DFT results

Pb7SiTe8 in Fm-3m, No. 225 was studied in r²SCAN+rVV10, where its atomic volume equals 33 Å3/atom.
Within r2SCAN meta-GGA, TiCu4Al in P3m1, No. 156 is found to have a mass per unit volume of 7.15 g cm⁻³, a ΔE vs. competing phases of 77 meV per atom, a cohesive energy per atom of 4.12 eV atom⁻¹ and a density of states at the Fermi level of 0.38 per eV per atom.
Within r2SCAN meta-GGA, a (100)-oriented surface of dicobalt germanide in Pnma, No. 62 is found to have a vacuum work function of 4.5 eV.
Within r²SCAN+rVV10, Ba2Ca2Sb2O in I4/mmm is found to have an atomic volume of 30 Å3/atom.
DyNiZn in P-62m, No. 189 was studied in r2SCAN meta-GGA (remark: 4f moments left out), where its magnetic moment equals 0.0 μB/atom.
Within r2SCAN meta-GGA, the (211) surface of SrLa2Se4 in I-42d is found to have a surface energy σ of 0.7 J m⁻².
Within r²SCAN+rVV10, Ba2GeS4 in Pnma is found to have a total (electronic + ionic) dielectric constant of 15.
Within AMSET (on r²SCAN's bands), Sc2TeSe2 in Immm is found to have a μ_n in the cell of 47.9 cm²/(V s) and a μ_h in the photovoltaic cell of 148.7 cm²/(V s).
Within r2SCAN meta-GGA, yttrium(III) telluride in Fddd, No. 70 is found to have a calculated electronic band gap of 1.0 eV.
Within HSE06 hybrid DFT, HgBeTe2 in I-42d, No. 122 is found to have a calculated minimum direct energy gap of 1.91 eV.
MnCoSi2 in P21 was studied in r2SCAN meta-GGA, where its incompressibility equals 206 GPa.
lead telluride in P63/mmc, No. 194 was studied in HSE06 hybrid DFT, where its calculated minimum direct energy gap equals 0.45 eV. Experimentally, PbTe (rocksalt, Fm-3m) has a smallest direct gap of 0.32 eV (300 K, direct).
AgBSe2 in I-42d, No. 122 was studied in derived from G0W0 from r²SCAN, where its calculated minimum direct G0W0 band gap without excitonic effects equals 2.74 eV.
ZrCo2Si2 in I4/mmm, No. 139 was studied in the RPA on the bulk modulus (on r²SCAN's orbitals), where its bulk modulus K calculated within the RPA equals 186 GPa.
Within DFT (PBEsol), a (11-21)-oriented surface of Th2NbB6C3 in P6/mmm, No. 191 is found to have a vacuum work function of 3.8 eV.
Within r2SCAN meta-GGA, wadsleyite (Mg2SiO4) in Imma is found to have an atomic volume of 10 Å3/atom. In the lab, Mg2SiO4 (Imma) shows a volume of 9.61 Å³/atom (diffraction).
Within r2SCAN meta-GGA, MnAlB4 in P6/mmm, No. 191 is found to have a G of 149 GPa and an elastic modulus of 352 GPa.
Co2MnSn in F-43m, No. 216 was studied in r2SCAN meta-GGA, where its magnetic moment equals 1.7 μB/atom. When Co2MnSn (Fm-3m) is measured, the saturation moment per atom is 1.27 μB.
pyrophanite (MnTiO3) in R-3 (u: 10.0, double counting: following, bands: pbesol, kelvin: 600) was studied in PBEsol+DMFT at 600 K with U = 10 eV, paramagnetic, where its DMFT spectral gap in the paramagnetic state equals 4.16 eV, its largest PM-state long-lived site magnetic moment along one axis calculated with DMFT equals 4.86 μ_B and its largest instantaneous local magnetic moment along one axis from DMFT equals 4.88 μ_B.
LiBeBO3 in P-1, No. 2 was studied in r2SCAN meta-GGA, where its atomic volume equals 8 Å3/atom. Experiment gives it a volume of 8.54 Å³/atom (293 K, diffraction).
Within AFQMC on cohesion (with the RPA's size correction), anti-Ruddlesden-Popper Sr4Sb2O in I4/mmm, No. 139 is found to have an AFQMC cohesive energy of 3.924 eV atom⁻¹ and a relative correlation contribution to the cohesive energy of 38 %.
Within an optimally tuned hybrid (PBE-based), Mg3MoN4 in Pmn21, No. 31 is found to have a short-range HFX fraction α_SR (tuned) of 18.1 % and a Wannier spread Ω of the orbital used for tuning of 1.67 Å².
Within DD-r²SCANH, scandium aluminate in Pm-3m, No. 221 is found to have a calculated electronic band gap of 3.2 eV.
Within r2SCAN meta-GGA, MgCuAs in F-43m, No. 216 is found to have an atomic volume of 17 Å3/atom. Experiment gives MgCuAs (P4/nmm) a volume of 16.31 Å³/atom (diffraction).